Lattice constant c, by material and method

C14 Be2Fe: calculated: GGA-PBEsol 6.725 Å | expt.: 6.834 Å (MgZn2 type)
tetradymite-type Hf2PTe2 (R-3m): calculated: r²SCAN+D3(BJ) 29.54 Å | expt.: 29.14 Å (powder X-ray diffraction)
Hf2CSe (P63/mmc): calculated: r²SCAN 12.41 Å | expt.: 12.384 Å (powder, 303 K, X-ray diffraction)
CaCuF4 (I4/mcm): calculated: GGA-PBEsol 10.25 Å; GGA-PBE 10.43 Å | expt.: 10.32 Å (KBrF4 type)